{"compound": "Lu5Ge3", "space_group": "P63/mcm, #193", "method": "r²SCAN+rVV10", "mean atomic volume [A^3/atom]": 22.5}
{"compound": "carlinite (thallium(I) sulfide)", "method": "rev-vdW-DF2", "mean atomic volume [A^3/atom]": 30.0, "expt.": "volume 28.91 Å³/atom (diffraction)"}
{"compound": "CuV2S4", "space_group": "Fd-3m, #227", "method": "rev-vdW-DF2", "mean atomic volume [A^3/atom]": 16.7}
{"compound": "CePt2", "space_group": "Fd-3m, #227", "method": "SCAN", "mean atomic volume [A^3/atom]": 18.9}
{"compound": "α-cadmium sulphate", "method": "optB88-vdW", "mean atomic volume [A^3/atom]": 12.4, "expt.": "volume 12.12 Å³/atom (diffraction)"}
{"compound": "MnP-type rhodium germanide", "method": "RPBE", "mean atomic volume [A^3/atom]": 15.8, "expt.": "volume 15.01 Å³/atom (diffraction)"}
{"compound": "Gd4GaSbS9", "space_group": "Aea2", "method": "vdW-DF2", "mean atomic volume [A^3/atom]": 24.7, "expt.": "volume 22.16 Å³/atom (293 K, diffraction)"}
{"compound": "orthorhombic lanthanum scandate", "space_group": "Pnma, #62", "method": "PBE+D3", "mean atomic volume [A^3/atom]": 13.3, "expt.": "volume 13.31 Å³/atom (diffraction)"}
{"compound": "beta-Bi2Mo2O9", "method": "r²SCANh", "mean atomic volume [A^3/atom]": 14.8, "expt.": "volume 14.81 Å³/atom (diffraction)"}
{"compound": "orthorhombic antimony triselenide", "space_group": "Pnma, #62", "method": "PBE+D3", "mean atomic volume [A^3/atom]": 26.4, "expt.": "volume 27.09 Å³/atom (diffraction)"}
{"compound": "CsLu7S11", "space_group": "Cmce", "method": "DFT-PBE", "mean atomic volume [A^3/atom]": 25.6, "expt.": "volume 25.13 Å³/atom (293 K, diffraction)"}
{"compound": "pyrite-type rhodium diselenide", "space_group": "Pa-3, #205", "method": "revPBE+D3", "mean atomic volume [A^3/atom]": 17.8, "expt.": "volume 17.84 Å³/atom (diffraction)"}
{"compound": "3C-SiC", "space_group": "F-43m", "method": "BLYP", "mean atomic volume [A^3/atom]": 10.7, "expt.": "volume 10.35 Å³/atom (diffraction)"}
{"compound": "SmCrO3", "space_group": "Pnma", "method": "DFT-PBE", "mean atomic volume [A^3/atom]": 11.5, "expt.": "SmCrO3 (Pm-3m): volume 11.50 Å³/atom (diffraction)"}
{"compound": "CsGdZnTe3", "space_group": "Cmcm, #63", "method": "vdW-DF2", "mean atomic volume [A^3/atom]": 40.3, "expt.": "volume 35.98 Å³/atom (153 K, diffraction)"}
{"compound": "neodymium ditelluride", "space_group": "P4/nmm, #129", "method": "optB88-vdW", "mean atomic volume [A^3/atom]": 31.2, "expt.": "volume 29.30 Å³/atom (diffraction)"}
{"compound": "rhombohedral bismuth triiodide", "method": "vdW-DF3-opt2", "mean atomic volume [A^3/atom]": 42.2, "expt.": "volume 42.23 Å³/atom (diffraction)"}
{"compound": "Heusler Ru2TiSn", "method": "PBE+D3", "mean atomic volume [A^3/atom]": 15.1}
{"compound": "LiZnP", "space_group": "F-43m", "method": "r²SCAN+rVV10", "mean atomic volume [A^3/atom]": 15.3, "expt.": "volume 16.08 Å³/atom (diffraction)"}
{"compound": "aluminium chloride", "space_group": "C2/m, #12", "method": "DFT-PBEsol", "mean atomic volume [A^3/atom]": 24.2, "expt.": "volume 22.09 Å³/atom (diffraction)"}
{"compound": "double perovskite Ca2InNbO6", "method": "DFT-PBEsol", "mean atomic volume [A^3/atom]": 12.4, "expt.": "volume 12.52 Å³/atom (diffraction)"}
{"compound": "potassium tetraborate", "space_group": "P-1, #2", "method": "rVV10", "mean atomic volume [A^3/atom]": 12.0, "expt.": "volume 11.92 Å³/atom (diffraction)"}
{"compound": "orthorhombic LaGaO3", "space_group": "Pnma", "method": "DFT-HSE06", "mean atomic volume [A^3/atom]": 11.8, "expt.": "volume 11.74 Å³/atom (diffraction)"}
{"compound": "fcc rhodium metal", "method": "PBE0", "mean atomic volume [A^3/atom]": 13.5, "expt.": "volume 13.75 Å³/atom (diffraction)"}